Calculated properties

spinel Co3O4
functional: LAK
remark: without LO-TO splitting
highest phonon wavenumber at q = 0 (without LO–TO splitting): 675 cm^-1
lab value: highest zone-centre phonon = 691 cm⁻¹ (normal cubic spinel, Raman)